Simulation summary

Task: estimate the r²SCAN result for CoZn$_{13}$(1 1 0) in C2/m (terminated by Zn over 2 Zn).
Answer: vacuum work function 4.43 eV

Experimentally, ZrC (Fm-3m) has a work function of 3.8 eV.
Task: estimate the r²SCAN result for the (110) surface of rock-salt ZrC in Fm-3m (ending in half a plane of ZrC over ZrC).
Answer: vacuum work function 3.72 eV

Task: estimate the r²SCAN result for the (101) surface of ErFe2Ge2 in I4/mmm (ending in half a plane of Er over Fe).
Answer: vacuum work function 3.49 eV

Q: What does r²SCAN give for Zr$_5$Mo(2 0 $\bar{1}$) in C2/m (terminated by Zr over Mo)?
A: The vacuum work function is 4.00 eV.

Task: estimate the r²SCAN result for the (100) surface of Nb3Al2C in P4132 (ending in half a plane of NbC over Al).
Answer: vacuum work function 3.89 eV

Q: What does r²SCAN give for K$_3$Mn$_2$O$_8$(01$\bar{1}$2) in R$\bar{3}$m (terminated by O over K)?
A: The vacuum work function is 4.38 eV.

Q: What does r²SCAN give for NbAu$_2$(0001) in P6/mmm (terminated by 2 Au over Nb)?
A: The vacuum work function is 5.17 eV.

Task: estimate the r²SCAN result for LaMg$_2$Ni$_2$(1 0 0) in C2/m (terminated by La over Mg).
Answer: vacuum work function 2.62 eV

Q: What does r²SCAN give for Hf$_4$CN$_3$(2 1 0) in Pm$\bar{3}$m (terminated by half a layer of Hf$_2$N$_2$ over Hf$_2$CN)?
A: The vacuum work function is 2.76 eV.

Task: estimate the r²SCAN result for NaNbS$_2$(10$\bar{1}$4) in P6$_3$/mmc (terminated by S over S).
Answer: vacuum work function 3.49 eV

Task: estimate the r²SCAN result for the (0001) surface of Nb2GaC MAX phase in P63/mmc (ending in Ga over Nb).
Answer: vacuum work function 4.29 eV

Task: estimate the r²SCAN result for Ti$_2$WO$_6$(10$\bar{1}$1) in P$\bar{3}$1m (terminated by O over O and Ti).
Answer: vacuum work function 4.22 eV

Task: estimate the r²SCAN result for the (100) surface of ZrMn4Al in F-43m (ending in Zr over 2 Mn).
Answer: vacuum work function 3.54 eV

Q: What does r2SCAN+rVV10 give for Tm$_6$FeSb$_2$(11$\bar{2}$0) in P$\bar{6}$2m (terminated by 2 Tm over FeSb$_2$)?
A: The vacuum work function is 3.22 eV.

Q: What does r²SCAN give for orthorhombic perovskite CaIrO$_3$(0 0 1) (terminated by 2 O over O)?
A: The vacuum work function is 4.53 eV.

Q: What does r²SCAN give for the (10-10) surface of Hf9Mo4Si in P63/mmc (ending in half a plane of Hf over 2 Hf)?
A: The vacuum work function is 3.45 eV.

Task: estimate the r²SCAN result for Sr$_8$Rh$_5$(1 1 1) in Pm$\bar{3}$m (terminated by Rh over 4 Sr).
Answer: vacuum work function 2.53 eV

Task: estimate the r²SCAN result for Ba$_3$LaPt$_2$O$_9$(0 0 1) in C2/c (terminated by half a layer of BaO over O).
Answer: vacuum work function 4.35 eV

Q: What does r²SCAN give for Nb$_5$GaSb$_2$(1 0 1) in I4/mcm (terminated by Nb over Sb)?
A: The vacuum work function is 4.07 eV.

Q: What does r²SCAN give for La$_2$Co$_3$NiP$_4$(1 0 1) in P$\bar{4}$m2 (terminated by half a layer of La over NiP)?
A: The vacuum work function is 2.70 eV.

Task: estimate the r²SCAN result for the (111) surface of W3Mo in Fm-3m (ending in W over W and W).
Answer: vacuum work function 4.23 eV

Q: What does r²SCAN give for CaPdIn$_4$(1 0 0) in Cmcm (terminated by CaPdIn$_4$ over CaPdIn$_4$)?
A: The vacuum work function is 4.06 eV.

Q: What does r²SCAN give for B2 ScCo(1 0 0) (terminated by Co over Sc)?
A: The vacuum work function is 4.16 eV.

Measurements on PdSe2 (puckered pentagonal layered, Pbca) find a work function of 4.88 eV (film, 20 layers, Kelvin probe force microscopy).
Q: What does r²SCAN give for the (1 0 0) surface of verbeekite (PdSe$_2$) (terminated by Se over Pd)?
A: The vacuum work function is 5.67 eV.